Computed values

formula  space group  method  result  experiment
Mo₃TaW₂  P4mm, #99  PET-OMat-S (machine-learned potential)  arithmetic mean of the Voigt and Reuss shear moduli 111.6 GPa; E_VRH 292.4 GPa; elastic constant C11 439.1 GPa; elastic constant C12 166.1 GPa; elastic constant C13 167.1 GPa; elastic constant C33 431.4 GPa  -
TiZr₂Zn₃N₆  P31m, #157  PET-OMat-S+D3(BJ) (machine-learned potential)  arithmetic mean of the Voigt and Reuss shear moduli 67.72 GPa; E_VRH 180.8 GPa; max. Γ phonon freq. (computed cell) 689.1 cm^-1; E_mix (ref. ZnZrN₂ and ZnTiN₂, both P3m1) 6.832 meV/atom; Poisson's ratio (Hill) 0.335; longitudinal sound speed in the polycrystalline material 6.727 km s⁻¹  -
CaYPd4Ga2  P-6m2  MACE-MPA-0 (machine-learned potential)  arithmetic mean of the Voigt and Reuss shear moduli 32.45 GPa; E_VRH 84.63 GPa; elastic constant C11 133.2 GPa; elastic constant C12 68.69 GPa; elastic constant C13 43.84 GPa; elastic constant C33 90.58 GPa  -
Al₅CoW  P4/mmm, #123  PET-OMat-S (machine-learned potential)  arithmetic mean of the Voigt and Reuss shear moduli 65.59 GPa; E_VRH 169.5 GPa; elastic constant C11 199.4 GPa; elastic constant C12 97.69 GPa; elastic constant C13 99.06 GPa; elastic constant C33 236.9 GPa  -
MgCd₂S₂Te  P3m1, #156  GGA-PBEsol  arithmetic mean of the Voigt and Reuss shear moduli 15.44 GPa; E_VRH 41.99 GPa; elastic constant C11 76.85 GPa; elastic constant C12 38.75 GPa; elastic constant C13 34.30 GPa; elastic constant C33 81.53 GPa  -
Zr2MoTiSi4  Pm  MACE-MPA-0 (machine-learned potential)  arithmetic mean of the Voigt and Reuss shear moduli 91.36 GPa; E_VRH 229.0 GPa; Poisson's ratio (Hill) 0.253; longitudinal sound speed in the polycrystalline material 6.985 km s⁻¹; shear sound speed (polycrystalline) 4.014 km s⁻¹; Θ_D (elastic) 526.1 K  -
BiLaO₂Te  I4mm, #107  MACE-MPA-0+D3(BJ) (machine-learned potential)  arithmetic mean of the Voigt and Reuss shear moduli 31.30 GPa; E_VRH 82.84 GPa; elastic constant C11 154.8 GPa; elastic constant C12 57.18 GPa; elastic constant C13 49.31 GPa; elastic constant C33 100.7 GPa  -
K2TeBr4I2  C2/m  PET-OMAD-S+D3(BJ) (machine-learned potential)  arithmetic mean of the Voigt and Reuss shear moduli 4.67 GPa; E_VRH 12.92 GPa; Poisson's ratio (Hill) 0.382; longitudinal sound speed in the polycrystalline material 2.377 km s⁻¹; shear sound speed (polycrystalline) 1.038 km s⁻¹; Θ_D (elastic) 108.6 K  -
PdAuAgCu  P4mm  PET-OMAD-S (machine-learned potential)  arithmetic mean of the Voigt and Reuss shear moduli 42.37 GPa; E_VRH 116.3 GPa; elastic constant C11 206.7 GPa; elastic constant C12 108.1 GPa; elastic constant C13 141.3 GPa; elastic constant C33 167.8 GPa  -
Bi₂OSe₂  Cmc2₁, #36  SevenNet-l3i5 (machine-learned potential)  arithmetic mean of the Voigt and Reuss shear moduli 12.31 GPa; E_VRH 31.52 GPa; Poisson's ratio (Hill) 0.281; longitudinal sound speed in the polycrystalline material 2.269 km s⁻¹; shear sound speed (polycrystalline) 1.252 km s⁻¹; Θ_D (elastic) 142.0 K  -
Mg₂SiTe₄  I-42m, #121  GGA-PBEsol  arithmetic mean of the Voigt and Reuss shear moduli 8.49 GPa; E_VRH 22.67 GPa; elastic constant C11 37.12 GPa; elastic constant C12 13.30 GPa; elastic constant C13 20.61 GPa  -
Cd5SSe3Te  R3m  Stillinger-Weber (force field)  arithmetic mean of the Voigt and Reuss shear moduli 28.91 GPa; E_VRH 73.05 GPa; elastic constant C11 90.44 GPa; elastic constant C12 31.88 GPa; elastic constant C13 29.98 GPa; elastic constant C33 98.57 GPa  -
LaCaNO  R3m, #160  GGA-PBEsol  arithmetic mean of the Voigt and Reuss shear moduli 59.41 GPa; E_VRH 151.4 GPa; elastic constant C11 201.6 GPa; elastic constant C12 76.05 GPa; elastic constant C13 67.08 GPa  -
Mo₂W₂S₇Se  P3m1, #156  PET-OMAD-S+D3(BJ) (machine-learned potential)  arithmetic mean of the Voigt and Reuss shear moduli 52.80 GPa; E_VRH 130.1 GPa; elastic constant C11 245.7 GPa; elastic constant C12 66.91 GPa; elastic constant C13 20.83 GPa; elastic constant C33 102.3 GPa  -
MoNbTiGe  P4mm, #99  PET-OMat-S (machine-learned potential)  arithmetic mean of the Voigt and Reuss shear moduli 63.47 GPa; E_VRH 168.5 GPa; elastic constant C11 242.6 GPa; elastic constant C12 123.3 GPa; elastic constant C13 114.7 GPa; elastic constant C33 279.2 GPa  -
B₇N₅P₂  I-4m2, #119  GGA-PBEsol  arithmetic mean of the Voigt and Reuss shear moduli 268.5 GPa; E_VRH 614.8 GPa; elastic constant C11 651.6 GPa; elastic constant C12 50.77 GPa; elastic constant C13 148.5 GPa  -
Al₄RuY₅  P4/mmm, #123  PET-MAD-S 1.6 (machine-learned potential)  arithmetic mean of the Voigt and Reuss shear moduli 42.34 GPa; E_VRH 105.0 GPa; elastic constant C11 109.0 GPa; elastic constant C12 46.38 GPa; elastic constant C13 50.82 GPa; elastic constant C33 92.75 GPa  -
yttrium orthovanadate  I4₁/amd, #141  GGA-PBEsol  arithmetic mean of the Voigt and Reuss shear moduli 50.71 GPa; E_VRH 135.6 GPa; elastic constant C11 248.2 GPa; elastic constant C12 50.75 GPa; elastic constant C13 87.23 GPa  Young's modulus 133 GPa, C11 244.5 GPa (zircon, 300 K, ultrasonic), C12 48.9 GPa, C13 81.2 GPa
WHf₂C₃  P-3m1, #164  PET-OMat-S (machine-learned potential)  arithmetic mean of the Voigt and Reuss shear moduli 185.0 GPa; E_VRH 452.7 GPa; elastic constant C11 506.5 GPa; elastic constant C12 144.8 GPa; elastic constant C13 166.0 GPa; elastic constant C33 488.0 GPa  -
Ga₂AsBi  I-42d, #122  PET-MAD-S 1.6 (machine-learned potential)  arithmetic mean of the Voigt and Reuss shear moduli 32.23 GPa; E_VRH 79.75 GPa; elastic constant C11 80.47 GPa; elastic constant C12 34.97 GPa; elastic constant C13 36.31 GPa; elastic constant C33 79.22 GPa  -
Zn₂HfSi  P4/mmm, #123  PET-OMat-S (machine-learned potential)  arithmetic mean of the Voigt and Reuss shear moduli 52.05 GPa; E_VRH 133.1 GPa; elastic constant C11 181.8 GPa; elastic constant C12 88.70 GPa; elastic constant C13 66.50 GPa; elastic constant C33 120.9 GPa  -
Al₂In₄N₃P₃  C222, #21  MACE-MPA-0 (machine-learned potential)  arithmetic mean of the Voigt and Reuss shear moduli 33.29 GPa; E_VRH 89.66 GPa; Poisson's ratio (Hill) 0.347; Vickers hardness predicted by an empirical model 5.026 GPa; longitudinal sound speed in the polycrystalline material 5.377 km s⁻¹; shear sound speed (polycrystalline) 2.604 km s⁻¹  -
Zn₂Pt₂LaMg  P-3m1, #164  SevenNet-0 (machine-learned potential)  arithmetic mean of the Voigt and Reuss shear moduli 15.48 GPa; E_VRH 43.88 GPa; elastic constant C11 133.5 GPa; elastic constant C12 108.7 GPa; elastic constant C13 60.23 GPa; elastic constant C33 103.6 GPa  -
PbSn₃Te₄  Pm-3m, #221  GGA-PBEsol  arithmetic mean of the Voigt and Reuss shear moduli 30.02 GPa; E_VRH 74.36 GPa; max. Γ phonon freq. (computed cell) 95.54 cm^-1; E_mix (ref. PbTe and SnTe, both Fm-3m) 5.313 meV/atom; Poisson's ratio (Hill) 0.238; longitudinal sound speed in the polycrystalline material 3.521 km s⁻¹  -